Simulation summary

| crystal | space group | system | functional | remark | result | lab value |
|---|---|---|---|---|---|---|
| TiRu2 | Cmmm | - | optB88-vdW | doubtful: it includes the strain energy of another functional's geometry | E_form -0.29 eV atom⁻¹ | - |
| Co3Pt | P4/mmm | - | DFT-r2SCAN | - | E_form -0.05 eV atom⁻¹ | - |
| GdH3 | P63/mmc | - | DFT-PBEsol | - | volume 9.6 Å³/atom | GdH3 (P-3c1): volume 10.13 Å³/atom (diffraction) |
| LaRhBC | P4/nmm | - | rev-vdW-DF2 | - | volume 14.7 Å³/atom | - |
| TiSnSe4 | C2/m | - | HSE06+D3(BJ) | - | calculated E_g 0.00 eV | - |
| AgInS2 | R-3m | - | WC | - | polycrystalline shear modulus in the Voigt-Reuss-Hill approximation 23.08 GPa; E_VRH 63.30 GPa; c11 132.8 GPa; c12 59.98 GPa; c13 62.55 GPa; c33 105.0 GPa | - |
| Sb2S2Te | - | sheet, two layers, parallel, S over S | TASK | - | ionization energy 5.92 eV | - |
| cubic perovskite SrNbO3 | - | - | vdW-DF-cx | - | electronic DOS in a window of about ±0.4 eV centered on the Fermi energy 0.240 states/eV per atom | - |
| LaPdGe2 | Cmcm | - | mBEEF | - | electronic DOS in a window of about ±0.4 eV centered on the Fermi energy 0.403 states/eV per atom | - |
| CuAl2Ru2 | P4/m | SL with (m, n) = (1, 1) | DFT-PBEsol | - | E_form -0.39 eV atom⁻¹ | - |
| HfNbCSe | P-6m2 | - | WC | doubtful: it includes the strain energy of another functional's geometry | E_form -1.00 eV atom⁻¹ | - |
| Hf2TiN | Cmmm | - | r2SCAN+SOC | doubtful: it includes the strain energy of another functional's geometry | E_form -0.90 eV atom⁻¹ | - |
| Na2NiCuAs2 | P-6m2 | - | r2SCAN+rVV10 | - | E_form -0.25 eV atom⁻¹ | - |
| Ca6S5 | C2/m | - | SCAN+rVV10 | - | calculated E_g 0.52 eV | - |
| ordered Ta0.25Nb0.75Ni | I4mm | - | DFT-HSE06 | - | calculated E_g 0.00 eV | - |
| Pd2Si | Fm-3m | - | DFT-PBEsol | - | E_form -0.66 eV atom⁻¹ | Pd2Si (P-62m): formation enthalpy -240 kJ/mol (298 K) |